First-principles data

compound; symmetry; system; functional; remark; result; observed
InAl6P4As3; No. 160; neutral As on the Al site (site 3 of 6), 42-atom simulation cell; HSE06; -; "computed widest gap in the density of states around E_F 0.801 eV; computed energy gap between occupied and unoccupied states 0.801 eV"; -
BeAg2SiTe4; I-4; -; HSE06; -; "computed widest gap in the density of states around E_F 1.773 eV; computed energy gap between occupied and unoccupied states 1.773 eV"; -
Sc3In2GaN6; No. 38; -; N12-SX; -; "computed widest gap in the density of states around E_F 1.865 eV; computed energy gap between occupied and unoccupied states 1.865 eV"; -
ordered Ga2.5Al0.5N2P; No. 146; -; HSE06; -; "computed widest gap in the density of states around E_F 1.384 eV; computed energy gap between occupied and unoccupied states 1.384 eV"; -
HCrO2; No. 7; -; LDA; -; "computed widest gap in the density of states around E_F 1.111 eV; computed energy gap between occupied and unoccupied states 1.111 eV"; HCrO2 (phase not stated): optical gap = 3.0 eV (n-type inner layer of passive film on Cr, pH 8.5 buffer, photocurrent spectroscopy)
BaGeP2; I-42d; neutral Ge-on-P antisite, 32-atom cell; r²SCAN; -; "computed widest gap in the density of states around E_F 0.593 eV; computed energy gap between occupied and unoccupied states 0.000 eV"; -
ordered BeZnS0.5Te1.5; No. 115; -; mTASK; -; "computed widest gap in the density of states around E_F 2.731 eV; computed energy gap between occupied and unoccupied states 2.731 eV"; -
K2Mg2AsBi; P4mm; Cu substituting for Mg, 1 in 8; DD-r²SCANH; -; "computed widest gap in the density of states around E_F 0.984 eV; computed energy gap between occupied and unoccupied states 0.000 eV"; -
chalcopyrite CdSnP2; I-42d; -; r²SCAN50; -; "computed widest gap in the density of states around E_F 3.509 eV; computed energy gap between occupied and unoccupied states 3.509 eV"; band gap = 1.17 eV (chalcopyrite, direct, lowest interband transition A)
Cd2Zn3SSe4; R3m; In substituting for Cd (next to 3 S and 1 Se), 1 in 8; LDA; -; "computed widest gap in the density of states around E_F 0.317 eV; computed energy gap between occupied and unoccupied states 0.000 eV"; -
Ge7S2Se2Te3; Cm; -; PBEsol; -; "computed widest gap in the density of states around E_F 0.353 eV; computed energy gap between occupied and unoccupied states 0.353 eV"; -
CsAlF4; No. 189; Hg dopant on an Al site, 1 in every 6 substituted; HSE06; -; "computed widest gap in the density of states around E_F 4.811 eV; computed energy gap between occupied and unoccupied states 1.978 eV; net spin magnetisation per cell 1 Bohr magnetons; maximum local spin moment 0.351 Bohr magnetons"; -
Bi2Se3O10; No. 15; Al dopant on a Se site (3-fold site), 1 in every 6 substituted; HSE06; -; "computed widest gap in the density of states around E_F 3.553 eV; computed energy gap between occupied and unoccupied states 1.352 eV; net spin magnetisation per cell 1 Bohr magnetons; maximum local spin moment 0.288 Bohr magnetons"; -
Na2NiPbO4; No. 10; neutral Pb on the Ni site, 32-atom simulation cell; HSE06; -; "computed widest gap in the density of states around E_F 1.034 eV; computed energy gap between occupied and unoccupied states 1.034 eV; net spin magnetisation per cell 6 Bohr magnetons; maximum local spin moment 1.740 Bohr magnetons"; -
BaAlBO3F2; No. 176; neutral vacancy on the O sublattice, 48-atom simulation cell; HSE06; -; "computed widest gap in the density of states around E_F 5.685 eV; computed energy gap between occupied and unoccupied states 5.685 eV"; undoped BaAlBO3F2 (P-62c): optical gap = 7.52 eV (UV absorption edge)
stannite Cu2ZnGeS4; I-42m; Ti substituting for Zn, 1 in 5; HISS; doubtful; computed widest gap in the density of states around E_F 1.484 eV; undoped Cu2ZnGeS4 (stannite, I-42m): band gap = 2.25 eV (300 K, direct)